DFT results

Q: What does MACE-MPA-0 (machine-learned potential) give for tetragonal Sn₂ZrHfO₆ (P4/mmm) (remark: without LO-TO splitting)?
A: The maximum zone-center phonon frequency (no LO-TO splitting) is 745 1/cm.

As measured, Au2P3 (C2/m) has a formation enthalpy of -96 kJ/mol, or -0.2 eV/atom.
Q: What does DFT-PBEsol give for Au2P3 (C2/m)?
A: The ΔH_f is -0.1 eV/atom.

Task: estimate the rev-vdW-DF2 result for ReNbTe4 (P3m1).
Answer: a-axis lattice constant 3.655 angstrom, length of lattice vector c 13.46 angstrom, mass density 8.420 g cm⁻³, average nearest-neighbour interatomic distance 2.759 angstrom, shortest center-to-vertex distance in the Nb coordination polyhedron 2.804 angstrom and longest Nb bond length in the first coordination shell 2.804 angstrom

Q: What does DFT (LDA) give for A15 trivanadium silicide (Pm3̄n) (biaxially strained by +0.5% in the (111) plane)?
A: The DOS near E_F (about ±0.2 eV) is 1.552 states/eV per atom.

Task: estimate the DFT (LDA) result for α-plumbous oxide (P4/nmm).
Answer: hole effective mass m_h* harmonically averaged over directions 1.996 m₀

Experimentally, ScAuSn (F-43m) has a volume of 22.04 Å³/atom (diffraction).
Task: estimate the SCAN result for half-Heusler ScAuSn.
Answer: cell volume per atom 22 Å3/atom

Task: estimate the DFT-PBEsol result for Mg3S2Se (P3m1).
Answer: theoretical E_g^dir 2.632 eV

Task: estimate the MACE-MPA-0+D3(BJ) (machine-learned potential) result for monoclinic GaScO₃ (Cm).
Answer: cell volume per atom 12 Å3/atom

Task: estimate the DFT-r2SCAN result for orthorhombic Cu₂AlGaO₄ (Imm2) (biaxially strained by -0.5% in the (001) plane).
Answer: conduction-band effective mass 0.58 m₀

Q: What does DFT-r2SCAN give for orthorhombic BaCaTi₂O₆ (Amm2) (biaxially strained by -1% in the (001) plane)?
A: The conduction-band effective mass is 0.70 m₀.

Q: What does DFT-PBE give for Ta3W3Al2C4 (P-3m1)?
A: The lowest q = 0 optical phonon frequency ν_opt (minus sign if imaginary) is 44.34 1/cm.

Q: What does SevenNet-l3i5 (machine-learned potential) give for monoclinic HfNbTi₂O₈ (Cm) (biaxially strained by +0.75% in the (001) plane)?
A: The cell volume per atom is 14 Å3/atom.

Task: estimate the EAM (force field) result for rhombohedral ordered W₀.₆₂₅Mo₀.₃₇₅ (R32).
Answer: lowest q = 0 optical phonon frequency ν_opt (minus sign if imaginary) 108.3 1/cm

Q: What does DFT-PBEsol give for 4H-germanium (+3.38% shear deformation between [11̄00] and [0001])?
A: The strain-induced change in total energy is 3.089 meV/atom and the shear stress τ is 1.302 GPa.

Q: What does optB88-vdW give for hexagonal WAsBr (P6̄m2) (under 3 GPa pressure)?
A: The DOS near E_F (about ±0.2 eV) is 0.730 states/eV per atom.

In the lab, unstrained Na3SbO4 (P2/c) shows a volume of 12.21 Å³/atom (diffraction).
Q: What does DFT-r2SCAN give for cubic trisodium antimonate (Na₃SbO₄) (P4̄3n) (biaxially strained by +1% in the (111) plane)?
A: The cell volume per atom is 15 Å3/atom.

As measured, TiFe2 (P63/mmc) has a volume of 13.00 Å³/atom (diffraction).
Task: estimate the PET-OMat-S (machine-learned potential) result for TiFe2 (C2/m) (remark: not the ground state).
Answer: cell volume per atom 13 Å3/atom

Task: estimate the GFN1-xTB (tight binding) result for trigonal ordered Ge₀.₂₅Si₀.₇₅C (P3m1) (-1.5% strain applied along the [0001] axis).
Answer: hole effective mass m_h* harmonically averaged over directions 0.800 m₀, strain-induced change in total energy 3.263 meV/atom and tension-positive uniaxial stress -6.103 GPa

In the lab, YAlO3 (P63/mmc) at ambient pressure shows a volume of 12.34 Å³/atom (diffraction).
Task: estimate the DFT-PBEsol result for YAlO3 (I4/mcm) (at 16 GPa).
Answer: cell volume per atom 9 Å3/atom

Q: What does DFT-PBEsol give for fct CoPt (AFM, alternating (110) planes) (remark: doubtful: it includes the strain energy of another functional's geometry)?
A: The ΔE vs. the FM-initialized calculation is 270.2 meV per Co atom.

Task: estimate the DFT-HSE06 result for monoclinic ordered Sn₀.₂₅Ge₀.₇₅Se (Pm) (-2.4% strain applied along the [010] axis).
Answer: theoretical E_g^dir 1.314 eV

In the lab, unstrained NaBr (rock-salt, Fm-3m) shows a zone-centre TO phonon of 133 cm⁻¹.
Q: What does DFT-PBEsol give for NaBr (Fm-3m) (on the lattice of NaCl) (remark: without LO-TO splitting)?
A: The maximum zone-center phonon frequency (no LO-TO splitting) is 202 1/cm.

Task: estimate the PET-OMAD-S (machine-learned potential) result for tetragonal ordered Hf₀.₅Zr₀.₅N (P4/mmm).
Answer: G_Hill 146.4 GPa, Hill-averaged Young's modulus 368.7 GPa, C11 438.8 GPa, C12 224.6 GPa, C13 101.2 GPa and C33 564.9 GPa

As measured, In0.5Al0.5P (alloy, F-43m) has a smallest direct gap of 2.69 eV (film, 5 K).
Task: estimate the HSE06@PBE result for CuPt-ordered In₀.₅Al₀.₅P.
Answer: theoretical E_g^dir 2.385 eV

Task: estimate the DFT-PBEsol result for orthorhombic Fe₃PtNi₈ (Pmmm) (biaxially strained by -3% in the (100) plane).
Answer: cell volume per atom 11 Å3/atom

Q: What does revPBE+D3(BJ) give for tetragonal Li₂HgI₄ (I4̄)?
A: The ΔH_f is -1.2 eV/atom.

In the lab, Si0.5Ge0.5 (alloy, amorphous) shows an optical gap of 1.43 eV (film, hydrogenated a-Si,Ge:H, about 50 at.% Ge, magnetron sputtered, Tauc plot).
Task: estimate the GFN1-xTB (tight binding) result for tetragonal ordered Si₀.₅Ge₀.₅ (I4̄m2).
Answer: theoretical electronic band gap 0.3 eV

Task: estimate the rev-vdW-DF2 result for trigonal ordered TiS₁.₅Te₀.₅ (P3m1).
Answer: ΔH_f -1.1 eV/atom

Task: estimate the PBEsol+D3(BJ) result for orthorhombic InGa₂Sb₃ (Imm2).
Answer: cell volume per atom 30 Å3/atom

Task: estimate the PET-OMat-S (machine-learned potential) result for trigonal GaAl₂PAs₂ (P3m1) (biaxially strained by +1% in the (0001) plane).
Answer: cell volume per atom 23 Å3/atom

Q: What does PBE0@PBE give for tetragonal ZnSnO₂ (P4mm)?
A: The theoretical electronic band gap is 3.0 eV.

Task: estimate the MACE-MPA-0 (machine-learned potential) result for TiWO5 (Amm2) (remark: without LO-TO splitting).
Answer: maximum zone-center phonon frequency (no LO-TO splitting) 800 1/cm